First-principles data

MgCdZnSe2S (No. 5) was studied in PBEsol, where its V/N equals 24.3 A^3/atom.
Within r2SCAN, Rb2Li2ThO4 (C2/m) is found to have a V/N of 17.2 A^3/atom.
Within r2SCAN, Zr2Pt2GaSb (No. 122) (pressurized to 1 GPa) is found to have a V/N of 20.6 A^3/atom.
Within PET-MAD-S 1.6+D3(BJ) (machine-learned potential), delafossite silver aluminum oxide (No. 166) is found to have a V/N of 10.9 A^3/atom. Experiment gives AgAlO2 (P63/mmc) a volume of 11.09 Å³/atom (diffraction).
BiIn2SbTe6 (No. 6) ((001) in-plane biaxial strain of -1.5%) was studied in r2SCAN+D3(BJ), where its V/N equals 32.2 A^3/atom.
Ga2Al3P4As (No. 44) (pressurized to 4 GPa) was studied in HSE06, where its V/N equals 20.1 A^3/atom.
Bi2OSe2 (Cmc21) was studied in PBEsol, where its V/N equals 23.9 A^3/atom.
MnNiO2 (No. 65) (pressurized to 4 GPa) was studied in r2SCAN, where its V/N equals 9.7 A^3/atom.